DFT results

PBE+D3 predicts that In3P2As (No. 156) has a volume per atom of 27 A^3/atom.

PBE predicts that Hg2Ca2AsSb (No. 99) has a volume per atom of 32 A^3/atom.

PET-OMAD-S+D3(BJ) (machine-learned potential) gives Al4TeSeS2 (No. 156) (at 3 GPa) a volume per atom of 22 A^3/atom.

PET-OMat-S (machine-learned potential) gives L21 MnCo2Ga a volume per atom of 12 A^3/atom.

r2SCAN gives LaIr3 (No. 166) (at 12 GPa) a volume per atom of 18 A^3/atom.

PET-OMat-S (machine-learned potential) gives FeCo2NiB2 (No. 8) (+2% biaxial strain in the (010) plane) a volume per atom of 9 A^3/atom.

PET-MAD-S 1.6+D3(BJ) (machine-learned potential) gives GaTaAs2I2 (No. 6) (at 1 GPa) a volume per atom of 26 A^3/atom.

PBE predicts that IrInBi (F-43m) has a volume per atom of 24 A^3/atom.

r2SCAN predicts that AlN (F-43m) (+1.5% uniaxial strain along [111]) has a volume per atom of 11 A^3/atom. Measurements on unstrained AlN (P63mc) find a volume of 10.43 Å³/atom (diffraction).

PBE predicts that AgCuS2 (P21/c) (-2.4% biaxial strain in the (001) plane) has a volume per atom of 19 A^3/atom.

PBE predicts that GeSc2Se2Te2 (No. 25) has a volume per atom of 27 A^3/atom.

PBE predicts that HfV3Si4 (Pm) has a volume per atom of 14 A^3/atom.

PBE+U predicts that GdNi9In2 (No. 127) has a volume per atom of 14 A^3/atom.

PBEsol gives Nb2CN (No. 26) (at 4.5 GPa) a volume per atom of 13 A^3/atom.

SevenNet-l3i5 (machine-learned potential) gives LuRe4Al8 (No. 139) (at 4 GPa) a volume per atom of 16 A^3/atom.

MACE-MPA-0+D3(BJ) (machine-learned potential) gives SnGe2SiO8 (No. 47) (+2% uniaxial strain along [010]) a volume per atom of 10 A^3/atom.

PBE gives Pt5InAs (No. 123) (+3% biaxial strain in the (100) plane) a volume per atom of 17 A^3/atom.

PET-OMat-S (machine-learned potential) gives Pt2Cu3 (No. 194) a volume per atom of 16 A^3/atom.

PW91 predicts that tetragonal ZrH2 has a volume per atom of 9 A^3/atom. Measurements on ZrH2 (I4/mmm) find a volume of 9.13 Å³/atom (diffraction).

SevenNet-0 (machine-learned potential) gives Au2AgSn (No. 225) a volume per atom of 20 A^3/atom.

PET-OMAD-S (machine-learned potential) gives Al3P2N (No. 36) a volume per atom of 16 A^3/atom.

PBE gives WMo (No. 65) a volume per atom of 16 A^3/atom.

rev-vdW-DF2 gives SiC (No. 44) a volume per atom of 13 A^3/atom. In experiments on SiC (27-layer polytype, R3m), the volume is 10.34 Å³/atom (diffraction).

MACE-MPA-0 (machine-learned potential) gives BAl2As3 (P3m1) a volume per atom of 20 A^3/atom.